When forsterite (Mg₂SiO₄) [Pnma] is calculated with DFT (LDA), the calculated Eg^dir is 4.95 eV. Experimentally, it has a band gap of 7.8 eV (forsterite).

We ran r2SCAN0 on LiN3 [C2/m] and found that its calculated Eg^dir is 6.70 eV.

When CsCl-type CsAu [Pm-3m] is calculated with r2SCAN+rVV10, corrected for spin-orbit coupling, the calculated Eg^dir is 1.25 eV.

When Bi2O2Se [I4/mmm] is calculated with optB88-vdW, the calculated Eg^dir is 1.34 eV.

When orthorhombic ZnSiN₂ [Pna2₁] (structure relaxed at the r²SCAN level) is calculated with CAM-B3LYP, the calculated Eg^dir is 8.44 eV.

We ran G₀W₀@r2SCAN on cotunnite-type SnCl2 [Pnma] (on the r2SCAN+rVV10 structure) and found that its calculated Eg^dir is 5.03 eV. When it is measured, the band gap is 3.9 eV (300 K, diffuse reflectance).

We ran r2SCAN0 on SrTa2O6 [Pnma] (on the r2SCAN structure) and found that its calculated Eg^dir is 5.95 eV. In experiments on it, the band gap is 4.4 eV (orthorhombic).

When hexagonal TbInO₃ [P6₃cm] is calculated with B3LYP (remark: 4f levels left out), the calculated Eg^dir is 4.01 eV.

We ran r2SCAN, corrected for spin-orbit coupling on Ir₂S₃ [Pbcn] and found that its calculated Eg^dir is 1.08 eV.

We ran r2SCANh on monoclinic NiWO₄ (using the r2SCAN+U-optimized structure) and found that its calculated Eg^dir is 3.66 eV. Measurements on NiWO4 (P2/c) find a smallest direct gap of 3.0 eV (nanostructure, UV-Vis-NIR absorbance).

When rhombohedral AgTaO₃ [R3c] is calculated with vdW-DF-cx, the calculated Eg^dir is 1.93 eV.

We ran r2SCAN0 on BaFeSi₄O₁₀ [P4/ncc] and found that its calculated Eg^dir is 5.32 eV.

We ran mBJ on diamond cubic Si [Fd3̄m] (structure relaxed at the r²SCAN level) and found that its calculated Eg^dir is 3.17 eV. As measured, it has a smallest direct gap of 3.35 eV (crystalline silicon, E0' transition).

We ran AM05 on GdAlO₃ perovskite [Pnma] and found that its calculated Eg^dir is 3.36 eV. Experimentally, it has an optical gap of 7.08 eV (host exciton energy).

We ran DFT-PBE on calcite-type CoCO₃ and found that its calculated Eg^dir is 0.64 eV.

When half-Heusler DyNiSb (structure relaxed at the r²SCAN level) is calculated with HISS (remark: 4f levels left out), the calculated Eg^dir is 1.64 eV.

We ran r2SCANh on NaCl-type YbSe and found that its calculated Eg^dir is 0.50 eV.

We ran B3LYP on CrF₂ [P2₁/c] and found that its calculated Eg^dir is 4.13 eV.

We ran r2SCAN0 on CsCeCdSe₃ [Cmcm] (based on the r²SCAN-rVV10 crystal structure) and found that its calculated Eg^dir is 4.07 eV. When it is measured, the band gap is 2.4 eV (orthorhombic).

We ran r2SCANh on K₂Ce(PO₄)₂ [I4₁/amd] and found that its calculated Eg^dir is 2.77 eV. When K2Ce(PO4)2 (P21/c) is measured, the band gap is 2.46 eV (optical absorption).

When beta-MgMoO4 [C2/m] is calculated with r2SCANh, the calculated Eg^dir is 5.08 eV. Measurements on MgMoO4 (C2/m) find an optical gap of 4.97 eV (the energy at which the edge's Urbach tails converge, from 100 to 500 K, by optical absorption, on a single crystal).

We ran revPBE+D3 on HgIn₂Te₄ [I4̄2m] and found that its calculated Eg^dir is 0.51 eV. In the lab, it shows a band gap of 0.9 eV (defect stannite, single crystal, 300 K, direct, E perpendicular to c, electroreflectance).

We ran r2SCANh on rock-salt CaO (structure relaxed at the r²SCAN level) and found that its calculated Eg^dir is 5.48 eV. Measurements on it find a smallest direct gap of 6.88 eV (NaCl type, single crystal, 2 K, direct gap at X point).

When CoP3 [Im-3] is calculated with B3LYP, the calculated Eg^dir is 0.85 eV.